Simulation summary

Formula, Space group, System, Functional, Remark, Result, experimental value
AlB2-type VB2, P6/mmm, -3% biaxial strain in the (0001) plane, MACE-MPA-0 (machine-learned potential), -, V/N 7.5 Å^3/atom, unstrained VB2 (P6/mmm): volume = 7.82 Å³/atom (diffraction)
Janus SnSSe, -, under biaxial strain of +0.8% in the (0001) plane, PBE+D3, -, E(ε) − E(0) 1.074 meV per atom; average in-plane stress (tensile positive) 0.907 GPa, -
Ga2SeS, P63mc, +1% uniaxial strain along [1-100], PBE+D3(BJ), without LO-TO splitting, highest-frequency Γ mode without LO–TO splitting 332 cm-1, "unstrained GaSe0.5S0.5 (alloy, layered hexagonal, P63/mmc): highest zone-centre phonon = 340 cm⁻¹ (Raman spectroscopy)"
KSbO3, R-3, -, DFT-PBEsol, -, V/N 15.5 Å^3/atom, volume = 15.11 Å³/atom (diffraction)
C15 LaPt2, -, -, DFT-PBE, -, V/N 20.3 Å^3/atom, volume = 19.58 Å³/atom (diffraction)
Al2NP, R3m, -, DFT-r2SCAN, -, lowest optical-branch frequency at the BZ center (negative for an imaginary mode) 161.4 cm-1, -
γ-MoC, -, -, PBE+SOC, -, V/N 10.4 Å^3/atom, -
cubic spinel CdIn2O4, -, under biaxial strain of +0.75% in the (001) plane, DFT-PBEsol, -, V/N 13.9 Å^3/atom, unstrained CdIn2O4 (Fd-3m): volume = 13.75 Å³/atom (diffraction)